DFT results

Within DFT (r2SCAN), Mg₃Ti₂O₇ (space group #36) is found to have a volume of 10.1 A^3/atom.

orthorhombic Ni₃Sb was studied in DFT (r2SCAN), where its volume equals 12.5 A^3/atom. As measured, it has a volume of 13.02 Å³/atom (diffraction).

Ba₄ZnBi₄ (space group #137) was studied in r2SCAN+rVV10, where its volume equals 40.9 A^3/atom.

Within DFT (r2SCAN), RbBiNb2O7 (space group Pmc21) is found to have a volume of 15.1 A^3/atom.

Ti₄Ni₃Ga (space group #166) was studied in DFT (r2SCAN), where its volume equals 14.0 A^3/atom.

Within r2SCAN+rVV10, Tl3Sm2HoTe6 (space group C2/m) is found to have a volume of 34.6 A^3/atom.

Ca₂CuN (space group #63) was studied in DFT (r2SCAN), where its volume equals 19.1 A^3/atom.

SrCo₂B₂ (space group #139) was studied in DFT (r2SCAN), where its volume equals 13.6 A^3/atom.

CaPuIrO₆ (space group #163) was studied in DFT (r2SCAN), where its volume equals 13.8 A^3/atom.

Within DFT (r2SCAN), MgPd5Zn2 (space group I4/mmm) is found to have a volume of 14.6 A^3/atom.

Tl₉GdSe₆ (space group #87) was studied in r2SCAN+rVV10, where its volume equals 28.7 A^3/atom.

Within DFT (r2SCAN), SrPd₂GaSn (space group #129) is found to have a volume of 21.7 A^3/atom.

ordered NiIn₀.₅Ga₀.₅ (space group #194) was studied in DFT (r2SCAN), where its volume equals 14.2 A^3/atom.

Sc₂Nb₄Al₃C₃ (space group #15) was studied in DFT (r2SCAN), where its volume equals 15.4 A^3/atom.

Within r2SCAN+rVV10, InAlSe3 (space group P61) is found to have a volume of 26.6 A^3/atom.

Sr₂PtAgN (space group #123) was studied in DFT (r2SCAN), where its volume equals 22.6 A^3/atom.

Within DFT (r2SCAN), SrRhPtGa₂ (space group #129) is found to have a volume of 19.4 A^3/atom.

LaCu₂Zn (space group #160) was studied in DFT (r2SCAN), where its volume equals 19.5 A^3/atom.

Within r2SCAN+rVV10, Hg₃S₂I₂ (space group #74) is found to have a volume of 31.3 A^3/atom.

CuMnBr₄ (space group #3) was studied in r2SCAN+U+rVV10, where its volume equals 25.4 A^3/atom.

C₁₁H₁₂Cl₂ (space group #2) was studied in r2SCAN+rVV10, where its volume equals 10.1 A^3/atom.

La6Pt13In4 (space group Im-3m) was studied in DFT (r2SCAN), where its volume equals 21.3 A^3/atom.

Within r2SCAN+U+rVV10, NaMo2O2Cl6 (space group C2/m) is found to have a volume of 21.1 A^3/atom.

Within DFT (r2SCAN), TiPd₂Pt₉ (space group #123) is found to have a volume of 15.1 A^3/atom.

Within r2SCAN+rVV10, LiInSnCl₆ (space group #163) is found to have a volume of 24.8 A^3/atom.

Within DFT (r2SCAN), SrZnBiF (space group P4/nmm) is found to have a volume of 22.8 A^3/atom.

Ca₇Bi₃O₂ (space group #65) was studied in r2SCAN+rVV10, where its volume equals 24.5 A^3/atom.

TiFe2P2 (space group P-3m1) was studied in DFT (r2SCAN), where its volume equals 13.6 A^3/atom.

Within r2SCAN+rVV10, gamma-NaAsSe₂ is found to have a volume of 25.5 A^3/atom. When it is measured, the volume is 25.47 Å³/atom (100 K, diffraction).

Within DFT (r2SCAN), MgGaRhO₄ (space group #74) is found to have a volume of 10.4 A^3/atom.

Within DFT (r2SCAN), YAuSnS₃ (space group #63) is found to have a volume of 24.4 A^3/atom.

C₁₁H₁₀N₂O₂S₂ (space group #2) was studied in r2SCAN+rVV10, where its volume equals 10.0 A^3/atom.